Calculated properties

According to PBE0, ferroelectric lithium tantalate has a formation energy of -2.82 eV per atom. In the lab, it shows a formation enthalpy of -1416 kJ/mol (rhombohedral, powder, 298 K, oxide melt solution calorimetry with thermochemical cycle).

At the r2SCAN level, Ca3Ga3TaSi2O14 (P321) shows a density of 4.63 g/cm³, an energy above competing phases of 4 meV/atom and a cohesive energy of 6.03 eV/atom. Experiment gives Ca3Ga3TaSi2O14 (P321) a density of 4.63 g/cm³ (langasite type, single crystal, 298 K).

According to r²SCAN+U, lithium nickel vanadate (Imma) has a formation energy of -2.13 eV per atom.

At the r²SCAN+rVV10 level, α-germanium monotelluride (R3m) shows a formation energy of -0.04 eV per atom. Measurements on it find a formation enthalpy of -0.169 eV/atom (298 K).

At the r2SCAN level, ferrielectric copper indium thiophosphate shows a formation energy of -0.45 eV per atom.

According to r²SCAN+U, MoLa₂LiO₆ (P2₁/c) has a computed least direct gap of 1.33 eV.

According to Boltzmann equation in r²SCAN+U, with Sm's mass set to 45, orthorhombic samarium chromite (temperature: 300, mass of: Sm, mass: 45.0) (remark: without scattering by spins) has a mean lattice thermal conductivity at 300 K by the Boltzmann equation in r2SCAN+U, with one element's mass changed of 11.24 W/(m K), a lattice thermal conductivity in its best direction at 300 K by the Boltzmann equation in r2SCAN+U, with one element's mass changed of 11.67 W/(m K), a lattice thermal conductivity in its worst direction at 300 K by the Boltzmann equation in r2SCAN+U, with one element's mass changed of 10.58 W/(m K), a ratio of the best direction's lattice thermal conductivity to the worst's at 300 K by the Boltzmann equation in r2SCAN+U, with one element's mass changed of 1.10, a mean lattice thermal conductivity with one isotope of each element at 300 K by the Boltzmann equation in r2SCAN+U, with one element's mass changed of 11.35 W/(m K) and a lattice thermal conductivity along a at 300 K by the Boltzmann equation in r2SCAN+U, with one element's mass changed of 10.58 W/(m K).

According to HSE06, K₃SiTe₃ (C2/m) has a computed band gap of 2.62 eV.

At the r²SCAN+U level, a V₄MgCu₃O₁₄(001) slab (P1) (remark: may be polar) shows a surface energy of 0.65 J/m².

According to rev-vdW-DF2, In₅Rh₂ (C2/m) has a magnetic moment of 0.00 μB per atom.

At the r2SCAN level, magnesium orthotellurate (R3̄) shows a density of 4.50 g/cm³, an energy above competing phases of -50 meV/atom and a cohesive energy of 4.79 eV/atom. Experimentally, Mg3TeO6 (R-3) has a density of 4.45 g/cm³ (single crystal, X-ray density, X-ray diffraction).

According to HSE06, orthorhombic barium indate has a computed least direct gap of 2.29 eV, a computed band gap with spin-orbit coupling of 2.29 eV, a density of 6.36 g/cm³ and an energy above competing phases of -6 meV/atom. Experimentally, Ba2In2O5 (Ima2) has an optical gap of 2.94 eV (at an unstated temperature, by diffuse reflectance spectroscopy, on a polycrystal).

At the r2SCAN level, ThCr2Si2-type Co₂LaSi₂ shows a magnetic moment of 0.00 μB per atom.

At the r2SCAN level, a GdTbP₂O₈(100) slab (I4̄m2) shows a surface energy of 0.75 J/m².

According to r²SCAN, intrinsic part, bands filled at 300 K, Sb₃Se₄ (C2/m) has a spin Hall conductivity in r2SCAN with the spin along its own flow of 28 ħ/e S/cm and a spin Hall conductivity in r2SCAN of 25 ħ/e S/cm.

According to r2SCAN, Pd₂Te (Cmc2₁) has a formation energy of -0.28 eV per atom.